alpha-tungsten carbide; OFR2; bulk modulus 398 GPa [measured: bulk modulus 384 GPa (multi-anvil XRD equation of state)]
wurtzite ZnO (P63mc); PBE+D3; longitudinal speed of sound 5.80 km/s; transverse speed of sound 2.65 km/s; Debye temperature 387 K [measured: longitudinal speed of sound 6400 m/s (hexagonal, point group 6mm, single crystal, extensional mode), transverse speed of sound 3 km/s, Debye temperature 416 K (wurtzite, calorimetric, low-temperature limit)]
potassium fluoride (Fm-3m); r2SCANh; calculated least direct gap 7.93 eV [measured: band gap 10.7 eV (rocksalt)]
CsIO3 (R3m), on the r2SCAN structure; QSGW; calculated least direct gap 6.63 eV [measured: band gap 4.2 eV (powder)]